Task: estimate the r2SCAN result for CuZrP2 (P4/nmm) (at 3 GPa).
Answer: cell parameter a 3.573 Å, lattice constant c 9.253 Å, D_calc 6.091 g/cc, avg. NN distance rNN 2.501 Å, shortest Cu nearest-neighbour distance 2.392 Å and maximum first-shell bond length around copper 2.527 Å

Q: What does PBEsol give for the hafnium zirconium molybdenum oxide HfZrMo₄O₁₆ (C2/m, no. 12) (uniaxial strain ε = +3% along [100])?
A: The cell parameter a is 15.12 Å, the unit-cell edge length b is 5.932 Å, the lattice constant c is 9.905 Å, the D_calc is 4.115 g/cc, the avg. NN distance rNN is 1.787 Å and the shortest Zr nearest-neighbour distance is 2.069 Å.

Task: estimate the r2SCAN+D3(BJ) result for C₂H₄O₂SSe (Pc, no. 7) (1.5 GPa).
Answer: cell parameter a 5.391 Å, unit-cell edge length b 5.247 Å, lattice constant c 8.487 Å, D_calc 2.675 g/cc, avg. NN distance rNN 1.282 Å and shortest O nearest-neighbour distance 1.447 Å
Experiment gives C2H4O2SSe (Pc) a = 5.62, b = 5.429 Å (single crystal, 173 K, single-crystal X-ray diffraction, on the paper's own axes).

Task: estimate the HSE06+D3 result for C₁₀H₁₀Cl₂HgN₆O₂ (P1̄, no. 2) (1.5 GPa).
Answer: cell parameter a 3.715 Å, unit-cell edge length b 6.180 Å, lattice constant c 14.28 Å, D_calc 2.703 g/cc, avg. NN distance rNN 1.277 Å and shortest N nearest-neighbour distance 1.009 Å
Experimentally, C10H10Cl2HgN6O2 (P-1) has a = 3.845, b = 6.417, c = 14.854 Å (single crystal, 298 K, single-crystal X-ray diffraction, on the paper's own axes).

Q: What does r2SCAN give for Na₂Hg₂CaBi₂ intermetallic (R3̄m, no. 166) ((0001)-plane biaxial strain: +2%)?
A: The cell parameter a is 5.330 Å, the lattice constant c is 26.31 Å, the D_calc is 6.966 g/cc, the avg. NN distance rNN is 3.222 Å, the shortest Bi nearest-neighbour distance is 3.149 Å and the maximum first-shell bond length around bismuth is 3.672 Å.

Task: estimate the r2SCAN+D3(BJ) result for NbSn4S6Se4 (P3m1).
Answer: cell parameter a 3.668 Å, lattice constant c 30.23 Å, D_calc 5.073 g/cc and avg. NN distance rNN 2.596 Å

Q: What does r2SCAN give for MgPd₄Ag₄ intermetallic (I4/mmm, no. 139) ((110)-plane biaxial strain: -1.5%)?
A: The cell parameter a is 8.431 Å, the lattice constant c is 4.030 Å, the D_calc is 10.23 g/cc, the avg. NN distance rNN is 2.802 Å, the shortest Ag nearest-neighbour distance is 2.797 Å and the maximum first-shell bond length around silver is 2.862 Å.

Q: What does HSE06 give for BiOF (R3̄m, no. 166) (6 GPa)?
A: The cell parameter a is 3.921 Å, the lattice constant c is 19.78 Å, the D_calc is 9.233 g/cc, the avg. NN distance rNN is 2.304 Å, the shortest O nearest-neighbour distance is 2.221 Å and the maximum first-shell bond length around oxygen is 2.362 Å.
Experimentally, BiOF (zavaritskite, P4/nmm) at ambient pressure has a density of 9.21 g/cm³ (calculated from X-ray cell).

Q: What does HSE06+D3 give for C₈H₄As₂ (P2₁/c, no. 14) (4 GPa)?
A: The cell parameter a is 3.804 Å, the unit-cell edge length b is 7.994 Å, the lattice constant c is 11.18 Å, the D_calc is 2.512 g/cc, the avg. NN distance rNN is 1.253 Å and the shortest H nearest-neighbour distance is 1.080 Å.

Task: estimate the r2SCAN+D3(BJ) result for Re₃S₅Se (P3m1, no. 156).
Answer: cell parameter a 3.297 Å, lattice constant c 17.74 Å, D_calc 7.931 g/cc and avg. NN distance rNN 2.398 Å

Task: estimate the PBE+U result for the copper palladium iron fluoride CuPdFeF₆ (P4₂nm, no. 102).
Answer: cell parameter a 4.930 Å and lattice constant c 9.794 Å

Q: What does HSE06+D3 give for C₁₁H₇N (P2₁, no. 4) (6 GPa)?
A: The cell parameter a is 3.472 Å, the unit-cell edge length b is 12.74 Å, the lattice constant c is 6.898 Å, the D_calc is 1.686 g/cc, the avg. NN distance rNN is 1.135 Å and the shortest N nearest-neighbour distance is 1.155 Å.

Task: estimate the r2SCAN result for layered perovskite Nb₂Sr₂O₇ (Cmc2₁, no. 36) (uniaxial strain ε = -2.4% along [001]).
Answer: cell parameter a 3.997 Å, unit-cell edge length b 27.05 Å, lattice constant c 5.598 Å, D_calc 5.191 g/cc, avg. NN distance rNN 2.014 Å and shortest O nearest-neighbour distance 1.822 Å
When Nb2Sr2O7 (Cmc21) is measured, a = 3.933, b = 26.726, c = 5.683 Å (on the paper's own axes). When unstrained Nb2Sr2O7 (Cmc21) is measured, the density is 5.206 g/cm³ (from XRD lattice parameters).

Q: What does HSE06 give for the vanadium cobalt iridium silicide V₂CoIrSi₂ (P4̄m2, no. 115) (uniaxial strain ε = -2% along [110])?
A: The cell parameter a is 3.865 Å, the lattice constant c is 11.23 Å, the D_calc is 8.100 g/cc, the avg. NN distance rNN is 2.369 Å, the shortest Co nearest-neighbour distance is 2.328 Å and the maximum first-shell bond length around cobalt is 2.348 Å.

Task: estimate the r2SCAN+rVV10 result for the lead sulfide PbS (Cmcm, no. 63).
Answer: cell parameter a 4.129 Å, unit-cell edge length b 11.73 Å, lattice constant c 4.259 Å, D_calc 7.700 g/cc and avg. NN distance rNN 2.682 Å
In the lab, PbS (cubic, Fm-3m) shows a density of 7.5973 g/cm³.

Task: estimate the r2SCAN result for the tantalum niobium vanadium carbide Ta₂Nb₂VC₅ (R3m, no. 160) ((0001)-plane biaxial strain: -0.75%).
Answer: cell parameter a 3.109 Å, lattice constant c 38.27 Å, D_calc 10.24 g/cc, avg. NN distance rNN 2.187 Å, shortest Nb nearest-neighbour distance 2.208 Å and maximum first-shell bond length around niobium 2.241 Å

Task: estimate the r2SCAN result for VWZn intermetallic (P3m1, no. 156) ((112̄0)-plane biaxial strain: -1%).
Answer: cell parameter a 4.380 Å, lattice constant c 2.542 Å, D_calc 11.70 g/cc, avg. NN distance rNN 2.542 Å, shortest Zn nearest-neighbour distance 2.542 Å and maximum first-shell bond length around zinc 3.087 Å

Q: What does PBEsol give for EuPd₅ intermetallic (P6/mmm, no. 191) ((0001)-plane biaxial strain: +0.5%)?
A: The cell parameter a is 5.313 Å, the lattice constant c is 4.362 Å, the D_calc is 10.65 g/cc, the avg. NN distance rNN is 2.728 Å, the shortest Pd nearest-neighbour distance is 2.656 Å and the maximum first-shell bond length around palladium is 2.666 Å.

Task: estimate the r2SCAN result for Ni₃Ir₄ intermetallic (I4/mmm, no. 139).
Answer: cell parameter a 2.697 Å, lattice constant c 24.54 Å, D_calc 17.59 g/cc and avg. NN distance rNN 2.545 Å

Task: estimate the r2SCAN result for the lutetium gallium oxide LuGaO₃ (C2/m, no. 12).
Answer: cell parameter a 11.34 Å, unit-cell edge length b 3.198 Å, lattice constant c 6.888 Å, D_calc 8.040 g/cc, avg. NN distance rNN 2.000 Å and conventional unit-cell parameter β 104.5 °
Experiment gives LuGaO3 (phase not stated) a density of 8.8 g/cm³.

Task: estimate the r2SCAN result for Co₃NiIn₁₂ intermetallic (Amm2, no. 38).
Answer: cell parameter a 7.134 Å, unit-cell edge length b 9.637 Å, lattice constant c 9.614 Å, D_calc 8.106 g/cc, avg. NN distance rNN 2.596 Å and shortest Co nearest-neighbour distance 2.572 Å

Task: estimate the r2SCAN result for CoCu₄Al₇ intermetallic (Cmm2, no. 35) (16 GPa).
Answer: cell parameter a 4.508 Å, unit-cell edge length b 8.092 Å, lattice constant c 8.167 Å, D_calc 5.596 g/cc, avg. NN distance rNN 2.335 Å and shortest Cu nearest-neighbour distance 2.254 Å

Q: What does r2SCAN give for Fe3Zn (R-3m) (spins ferromagnetic)?
A: The cell parameter a is 2.572 Å, the lattice constant c is 26.06 Å, the D_calc is 7.774 g/cc and the avg. NN distance rNN is 2.572 Å.

Task: estimate the HSE06+D3 result for SiCl₄ (I4̄3m, no. 217) (1.5 GPa).
Answer: cell parameter a 6.621 Å, D_calc 1.944 g/cc, avg. NN distance rNN 2.008 Å, shortest Cl nearest-neighbour distance 2.008 Å, maximum first-shell bond length around chlorine 2.008 Å and volumetric change -20.86 %
Experiment gives SiCl4 (phase not stated) at ambient pressure a density of 1.9 g/cm³ (176 K, solid).